DFT results

We ran TASK on orthorhombic lanthanum orthochromite in Imma and found that its net moment is 0.0 μB/atom.
We ran GGA-PBEsol on cubic FeLuSr2O6 in Fm-3m (remark: not the ground state) and found that its net moment is 0.3 μB/atom.
We ran r²SCAN on FeCo2Sn in P4/mmm (+1.6% biaxial strain in the (001) plane, other dimensions held) and found that its net moment is 1.5 μB/atom. Experiment gives FeCo2Sn (Fm-3m) a saturation moment per atom of 1.295 μB (film, 5 K, magnetometry).
When tetragonal MnLaGe in P4/nmm is calculated with BEEF-vdW, the net moment is 0.6 μB/atom.
We ran HSE12 on rhombohedral Mn4MgS3Se2 in R3m (remark: not the ground state) and found that its net moment is 2.0 μB/atom.
When orthorhombic VAsSiO in Pmma (in the unit cell of CrAsSiO) is calculated with DFT-LDA, the net moment is 0.3 μB/atom.
When tetragonal NiPt3 in P4/mmm is calculated with vdW-DF-C09, the net moment is 0.3 μB/atom.
When MnFe2Cd in P4/mmm is calculated with HISS, the net moment is 2.6 μB/atom.
We ran GGA-PBEsol on monoclinic Ni3Pd2Mn2 in C2/m and found that its net moment is 1.4 μB/atom.
When tetragonal Pt6CoCr in P4mm is calculated with BEEF-vdW, the net moment is 0.0 μB/atom.
When triclinic C12H14MnN4O14 in P-1 (external pressure of 1 GPa) is calculated with LDA+U, the net moment is 0.1 μB/atom.
When LaGdNi4Ga2 in P-6m2 (at 12 GPa) is calculated with GGA-PBEsol, the net moment is 0.9 μB/atom.
When tetragonal Al6Fe5Mn in P4/mmm (sheared by +2.25% between the [110] and [001] axes) is calculated with rMS-RPBEl, the net moment is 0.4 μB/atom.
When tetragonal manganese monotelluride in P42/mnm (in the unit cell of ZnTe) is calculated with r²SCAN, the net moment is 2.5 μB/atom.
When NpO2F2 in R-3m (+3% uniaxial strain along [11-20]) is calculated with HSE06+D3(BJ), the net moment is 0.2 μB/atom.
When monoclinic copper(I) ferrite in C2/m is calculated with LDA+U, the net moment is 0.0 μB/atom. As measured, CuFeO2 (delafossite, rhombohedral, R-3m) has a saturation moment per atom of 1.25 μB (powder, in a saturating field, 8 K, pulsed-field magnetization).
When monoclinic ZnCu2MgO4 in C2 is calculated with GGA-PBEsol (remark: doubtful), the net moment is 0.1 μB/atom.
We ran HSE on triclinic C14H12CoN2O10 in P-1 (external pressure of 4 GPa) and found that its net moment is 0.1 μB/atom.
We ran GGA-PBEsol on LuFeNSe in P4/mmm (remark: not the ground state) and found that its net moment is 0.8 μB/atom.
We ran HSE on corundum-type vanadium trioxide ((11-20) in-plane biaxial strain of +0.5%) and found that its net moment is 0.8 μB/atom.
When Fe2Co9Pd in P3m1 (+2% uniaxial strain along [0001]) is calculated with DFT-LDA, the net moment is 1.6 μB/atom.
We ran GGA-PBEsol on monoclinic Ni4PdCo3 in C2/m (external pressure of 10 GPa) and found that its net moment is 1.0 μB/atom.
We ran GGA-PBEsol on tetragonal Rh2FeHf3 in P4/mmm (remark: doubtful) and found that its net moment is 0.1 μB/atom.
When monoclinic Fe2Y4Mg3 in P2/m is calculated with DFT-LDA, the net moment is 0.3 μB/atom.
We ran optB88-vdW+U on C12H24MnN6O2S4 in P21/c (at 4 GPa) and found that its net moment is 0.1 μB/atom.
When Mn4Co3Ni in I4/mmm is calculated with GGA-PBEsol, the net moment is 2.1 μB/atom.
We ran LDA+U on orthorhombic CoZnO2 in Pmmm and found that its net moment is 0.0 μB/atom.
When VO2 in I41/a (on the lattice of NbO2) is calculated with HSE, the net moment is 0.3 μB/atom.
We ran MS-B86bl on Lu2IrCrO8 in Cmmm and found that its net moment is 0.2 μB/atom.
When trigonal CoPt5Mn2 in P3m1 ((0001) in-plane biaxial strain of +1.5%) is calculated with MS0, the net moment is 1.3 μB/atom.
We ran HISS on CaRuPb2O6 in R3 (R3 order with 71% unlike pairs) and found that its net moment is 0.2 μB/atom.
We ran HSE on orthorhombic Fe4EuCaSi4 in Cmmm and found that its net moment is 1.8 μB/atom.